Simulation summary

r²SCAN gives delafossite CuYO2 in R-3m a computed lowest direct bandgap of 2.983 eV.
HSE06@PBE gives ordered Ga₀.₅Al₀.₅Sb₀.₂₅As₀.₇₅ in Fmm2, #42 (at 1 GPa) a computed lowest direct bandgap of 1.439 eV.
GGA-PBE gives a sheet of In3GaTe4 a computed lowest direct bandgap of 1.343 eV.
GGA-PBE gives orthorhombic tridymite (SiO2) in C2221 a computed lowest direct bandgap of 5.536 eV. As measured, SiO2 (P42/mnm) has an optical gap of 8.75 eV (single crystal, 290 K, optical absorption threshold).
HSE06@PBE gives a 2D slab of SnCdS₂ (on the lattice of SnCdSe2) a computed lowest direct bandgap of 2.458 eV.
HSE03 predicts that ZnF₂ in P4₂/mnm, #136 (on the lattice of NiF2) has a computed lowest direct bandgap of 5.861 eV. When unstrained ZnF2 (P42/mnm) is measured, the band gap is 7.0 eV.
PBE0@PBE predicts that LiAsF₆ in R3̄, #148 (-3% uniaxial strain along [11-20]) has a computed lowest direct bandgap of 8.411 eV.
HSE gives In₃PAs₂ in P3m1, #156 a computed lowest direct bandgap of 0.478 eV. Experimentally, In3PAs2 (alloy, F-43m) has a band gap of 0.7 eV (0 K, transmission edge and photoluminescence).
HSE predicts that Bi₄PO₄Cl in C2/m, #12 has a computed lowest direct bandgap of 0.898 eV.
HSE06@PBE predicts that ordered W₀.₇₅Mo₀.₂₅S₂ in P6̄m2, #187 has a computed lowest direct bandgap of 2.031 eV. When W0.75Mo0.25S2 (alloy, P63/mmc) is measured, the band gap is 2.27 eV (1 layer, 300 K, scanning tunnelling spectroscopy).
HSE06@PBE predicts that SnGa₄Se₇ in Pc, #7 has a computed lowest direct bandgap of 2.583 eV. Experiment gives it a band gap of 2.55 eV.
HSEsol gives GeTiO4 in P312 (-0.5% biaxial strain in the (0001) plane) a computed lowest direct bandgap of 5.789 eV.